When a neutral Cu vacancy in CuBe3 in C2/m, #12 (Cu-rich environment, 24 atoms per supercell) is calculated with PET-OMat-S (machine-learned potential), the defect formation enthalpy ΔHf is 1.36 eV.

We ran GGA-PBEsol on face-centered cubic Au and found that its ν_VRH is 0.435, its longitudinal wave velocity of the polycrystalline aggregate is 3.272 km s⁻¹, its polycrystalline transverse sound velocity is 1.109 km s⁻¹ and its Debye temperature derived from elastic moduli is 146.0 K. When Au (Fm-3m) is measured, the Poisson's ratio is 0.42, the longitudinal speed of sound is 3.24 km/s (polycrystal, 295 K), the transverse speed of sound is 1.2 km/s (approximate) and the Debye temperature is 175 K (resistivity, electrical conductivity).

When Sn substituting for B in a sheet of BN (1 in 16) is calculated with r²SCAN, the substitution energy is 6.13 eV.

When VNbO4 in I41md is calculated with r2SCAN+rVV10, the magnetic moment is 0.33 Bohr magnetons per atom.

We ran rev-vdW-DF2 on TlF-I in P4/nmm and found that its volume is 21.5 Å³ per atom. Experimentally, it has a volume of 21.91 Å³/atom (diffraction).

We ran PW91 on MoWO6 in P4mm, #99 and found that its calculated HOMO-LUMO gap is 0.051 eV.

When a neutral Ti antisite on the Ta site (site 1 of 2) in TiTa3C4 in Pmmm, #47 (supercell of 32 atoms) is calculated with PW91 (remark: doubtful), the density of states N(E) averaged over approximately EF ± 0.4 eV is 0.318 states/eV per atom.

When a 2D form of Bi2BrICl4 is calculated with PET-MAD-S 1.6+D3(BJ) (machine-learned potential), the formation energy is -1.05 eV per atom.